Computed values

At the DFT-PBE level, InSb (indium antimonide) in Immm (ε_biax = -0.5% in the (100) plane) shows an electronic density of states near the Fermi level (within about 0.2 eV) of 0.417 states/eV per atom, an average v_F of 11.71 10⁵ m/s, a strain energy of 0.469 meV atom⁻¹ and a direction-averaged in-plane stress σ_ip (positive for tension) of -0.534 GPa.

At the DFT-PBE level, Re1 Ta1 V1 in Imma shows an atomic volume of 15.9 Å³ per atom.

According to optB88-vdW, WO3 (tungsten trioxide) in P4/nmm has an atomic volume of 14.0 Å³ per atom. As measured, it has a volume of 13.83 Å³/atom (diffraction).

At the DFT-PBEsol level, C1 N1 Ta1 W1 in Pmm2 shows an atomic volume of 10.5 Å³ per atom.

According to DFT-PBEsol, Zr3Ag in Pm-3m (-1.5% biaxial strain in the (001) plane, other dimensions held) (remark: without LO-TO splitting) has a maximum zone-center phonon frequency (no LO-TO splitting) of 208 cm^-1.

According to DFT-PBEsol, Be1 Co2 Fe1 in P4/mmm has an electronic density of states near the Fermi level (within about 0.2 eV) of 0.608 states/eV per atom, an average v_F of 2.673 10⁵ m/s, a spin polarization near the Fermi level of -11.14 % and a maximum site-projected spin moment of 2.405 Bohr magnetons.

According to WC, Ge1 O7 Si1 Y2 in Cm (ε_biax = +2% in the (001) plane) (remark: doubtful) has a directional harmonic mean hole mass ⟨1/m_h*⟩⁻¹ of 2.342 m₀.

At the PET-OMAD-S (machine-learned potential) level, hcp Hf in P63/mmc shows a min. optical phonon freq. at Γ (imag. as negative) of 76.23 cm^-1.

At the PET-OMAD-S (machine-learned potential) level, h-TiAl2 (ε_[010] = +1%, uniaxial) (remark: without LO-TO splitting) shows a maximum zone-center phonon frequency (no LO-TO splitting) of 344 cm^-1.

At the PBE+D3(BJ) level, InAlTe3 in Cm shows a density of 6.005 g cm⁻³, a nearest-neighbor distance averaged over all atoms of 2.772 Å, an a-axis length of 7.159 Å, a unit cell dimension b of 4.109 Å, a c lattice constant of 9.862 Å and a conventional unit-cell parameter β of 90.15 deg.

According to HSE06@PBE, GeSiN2O in P21 (-3% biaxial strain in the (100) plane) has a computed E_g of 5.37 eV.

At the PW91 level, As2 Ga3 In1 Sb2 in P3m1 (ε_biax = +1.6% in the (0001) plane) shows an atomic volume of 29.1 Å³ per atom.

At the PBE+D3(BJ) level, ordered MoS0.25Se1.75 in P3m1 shows an atomic volume of 19.4 Å³ per atom.

According to DFT-PBE, ordered Hf0.25Ti0.75O2 in C222 has an average electron effective mass of 0.66 m₀.

According to SevenNet-0+D3(BJ) (machine-learned potential), As1 Au1 Bi1 Br1 in R3m has an atomic volume of 31.0 Å³ per atom.

According to DFT-r2SCAN, Si2N2O (disilicon dinitride oxide) in Cmc21 (ε_biax = -2% in the (010) plane) has an atomic volume of 11.5 Å³ per atom. Experimentally, unstrained Si2N2O (Cmc21) has a volume of 11.70 Å³/atom (diffraction).

At the DFT-r2SCAN level, ordered Si0.5Ge0.125Sn0.375 in P2 (ε_[010] = +1%, uniaxial) shows an a-axis length of 5.847 Å, a unit cell dimension b of 5.978 Å, a c lattice constant of 5.860 Å, a density of 4.387 g cm⁻³, a nearest-neighbor distance averaged over all atoms of 2.490 Å and a shortest Ge–neighbor distance in the first coordination shell of 2.470 Å.

At the MACE-MPA-0 (machine-learned potential) level, ordered Mg0.75Zn0.25O in Pm-3m shows a G_H of 99.90 GPa, a Young's modulus E in the Hill approximation of 247.1 GPa, a ΔE (vs. P3m1 phase) of -33.73 meV atom⁻¹, an isotropic Poisson ratio (VRH) of 0.237, a longitudinal wave speed c_L in a polycrystal of 8.218 km s⁻¹ and a polycrystalline transverse sound velocity of 4.826 km s⁻¹.

At the SevenNet-0 (machine-learned potential) level, Cr1 Mo1 O6 in P4mm (in the WMoO6 lattice) (remark: without LO-TO splitting) shows a maximum zone-center phonon frequency (no LO-TO splitting) of 935 cm^-1.

According to PET-OMat-S+D3(BJ) (machine-learned potential), Mg2 N4 Si1 Sn1 in I-4 (ε_[100] = -0.75%, uniaxial) has a min. optical phonon freq. at Γ (imag. as negative) of 218.0 cm^-1.

According to DFT-PBE, Bi1 Mn2 O6 Sc1 in R3 (ε_biax = -1.6% in the (0001) plane) has a direction-averaged in-plane stress σ_ip (positive for tension) of -4.654 GPa.

According to DFT-r2SCAN, Al2 Ca1 O6 Sr1 in P4/mmm (ε_[001] = -1.5%, uniaxial) has an electronic density of states near the Fermi level (within about 0.2 eV) of 0.610 states/eV per atom.

According to DFT-PBEsol, NbWCN in Pmm2 has an atomic volume of 10.5 Å³ per atom.

At the PBEsol+D3 level, BrF3 in Cmc21 (+3% uniaxial strain along [001], other dimensions held) shows an average electron effective mass of 1.69 m₀.

According to DFT-PBE, ordered In0.8Al0.2P in Imm2 (P = 8 GPa) has an atomic volume of 22.7 Å³ per atom.

At the DFT-PBE level, tetragonal molybdenum disilicide (ε_biax = -0.75% in the (110) plane) shows a strain component in the direction normal to (110) of 0.261 %.

At the DFT-PBEsol level, Hf1 O6 Sr2 Ti1 in P4/mmm (ε_[001] = -1.2%, uniaxial) shows a ⟨ε_⊥⟩ of 0.239 %.

According to PET-OMat-S (machine-learned potential), Mn3 Te4 Zn1 in P-43m (remark: without LO-TO splitting) has a maximum zone-center phonon frequency (no LO-TO splitting) of 186 cm^-1.

At the MACE-MPA-0+D3(BJ) (machine-learned potential) level, Bi2 O6 Pb1 Ti1 in R3 shows a B_0 of 78 GPa.

According to PET-MAD-S 1.6 (machine-learned potential), F6 In1 K1 Rb2 in Fm-3m has an E_form of -3.01 eV per atom.

At the PBE+U level, Bi1 Li1 Ni2 O4 in C2/m shows an a-axis length of 9.781 Å, a unit cell dimension b of 9.745 Å, a c lattice constant of 4.492 Å and a conventional unit-cell parameter β of 90.70 deg.

According to DFT-PBE, Cd3 Mg3 O8 Zn2 in Pmm2 (ε_biax = +3% in the (001) plane) has an average electron effective mass of 0.18 m₀.